Simulation summary

Task: estimate the r2SCAN meta-GGA result for Hf5Zr2N2 in C2/m.
Answer: D<sub>calc</sub> 11.20 g/cm3, energy above the convex hull of competing phases 99 meV atom⁻¹, cohesive energy per atom 6.70 eV per atom and DOS at the Fermi level 0.86 per eV per atom

Task: estimate the HSE06 hybrid DFT result for pseudobrookite Ga<sub>2</sub>TiO<sub>5</sub>.
Answer: volume per atom 11.1 Å³/atom

Task: estimate the Meep, on r²SCAN with the gap of HSE06 result for Y2Ge2O7 in P21/c.
Answer: flat-lens zone efficiency η under 365 nm illumination 38.2 %

Q: What does r²SCAN+rVV10 give for Cu<sub>2</sub>HgSiTe<sub>2</sub>Se<sub>2</sub> in C2?
A: The D<sub>calc</sub> is 6.44 g/cm3, the energy above the convex hull of competing phases is 31 meV atom⁻¹ and the cohesive energy per atom is 3.25 eV per atom.

Q: What does r²SCAN+D4 give for BiSc<sub>3</sub>Te<sub>2</sub> in Immm?
A: The net spin moment is 0.00 μB/atom.

Task: estimate the HSE06 hybrid DFT result for PaVO<sub>5</sub> in C2/c.
Answer: lattice thermal conductivity κ<sub>a</sub> at room temperature (Boltzmann transport, HSE06 hybrid functional) 3.04 W m⁻¹ K⁻¹, HSE06-BTE κ<sub>l</sub> ∥ b at room temperature 1.10 W m⁻¹ K⁻¹, lattice part of the thermal conductivity parallel to c at room temperature (Boltzmann transport theory, HSE06 hybrid DFT) 3.14 W m⁻¹ K⁻¹, Λ<sub>50</sub> at room temperature (phonon BTE, HSE06) 13.1 nm, mean lattice contribution to the thermal conductivity at room temperature with all elements monoisotopic (Boltzmann equation, HSE06) 2.47 W m⁻¹ K⁻¹ and proportion of heat-carrying phonon scattering due to 4-phonon interactions at room temperature (Peierls-Boltzmann equation, HSE06 hybrid functional) 30.9 %

Q: What does r2SCAN meta-GGA give for Y2Ga3 in Cmcm?
A: The volume per atom is 22.1 Å³/atom.

Experiment gives LaPd2Ga3 (P6/mmm) a volume of 18.29 Å³/atom (diffraction).
Task: estimate the DFT (PBEsol) result for LaPd<sub>2</sub>Ga<sub>3</sub> in P6/mmm.
Answer: volume per atom 17.9 Å³/atom

As measured, CoSi2 (Fm-3m) has a formation enthalpy of -98.7 kJ/mol (powder, 298 K, Knudsen effusion mass spectrometry).
Q: What does DFT (PBEsol) give for fluorite-type CoSi<sub>2</sub>?
A: The formation energy from the elements is -0.58 eV per atom.

Task: estimate the r²SCAN+DMFT at 600 K with a fixed double counting, paramagnetic, with an assumed rate for phonons result for ThZr<sub>2</sub>Co<sub>9</sub> in R-3m (remark: with mostly assumed scattering).
Answer: DMFT resistivity at 600 K 84 μΩ-cm

Q: What does r²SCAN+DMFT at 600 K with a fixed double counting give for W<sub>2</sub>Mn<sub>3</sub>Si in P6<sub>3</sub>/mmc?
A: The relative change in ρ at one-tenth of the assumed scattering rate is 22 % and the paramagnetic-state electron thermal conductivity at 600 K from dynamical mean-field theory is 18.0 W m⁻¹ K⁻¹.

Task: estimate the r²SCAN+DMFT at 600 K with U = 2.5 eV, J = 0.1 eV and a fixed double counting result for Fe3Al in Fm-3m (u: 2.5, j: 0.1, double counting: fixed, bands: r2scan, kelvin: 600).
Answer: relative change in ρ at one-tenth of the assumed scattering rate 61 %

Q: What does r²SCAN+rVV10 give for the (110) surface of Ta3W2 in I4/mmm?
A: The WF is 4.95 eV.

Task: estimate the r²SCAN+rVV10 result for Ba<sub>8</sub>Bi<sub>4</sub>OF<sub>2</sub> in I4/mmm.
Answer: D<sub>calc</sub> 6.30 g/cm3 and cohesive energy per atom 4.22 eV per atom

Q: What does HSEsol give for ordered Mg<sub>0.5</sub>Cd<sub>0.5</sub>O in R-3m?
A: The net spin moment is 0.00 μB/atom.

Q: What does r²SCAN+rVV10 give for BiGeTe<sub>3</sub> in R-3 (temperature: 300)?
A: The lattice thermal conductivity along the most conductive direction at room temperature (BTE, r2SCAN) is 2.67 W m⁻¹ K⁻¹, the Tr(κ<sub>L</sub>)/3 of the isotopically pure material at room temperature (BTE, r2SCAN functional) is 2.07 W m⁻¹ K⁻¹, the τ<sub>4ph</sub>⁻¹/τ<sub>tot</sub>⁻¹ for heat-carrying modes (r2SCAN-BTE, T = 300 K) is 8.7 %, the mean free path above which phonons carry half of the heat at room temperature (Boltzmann transport, r²SCAN) is 49.9 nm, the lattice thermal conductivity κ<sub>a</sub> at room temperature from r2SCAN BTE calculations is 2.67 W m⁻¹ K⁻¹ and the b-axis κ<sub>l</sub> at room temperature obtained by solving the BTE with the r²SCAN functional is 2.67 W m⁻¹ K⁻¹.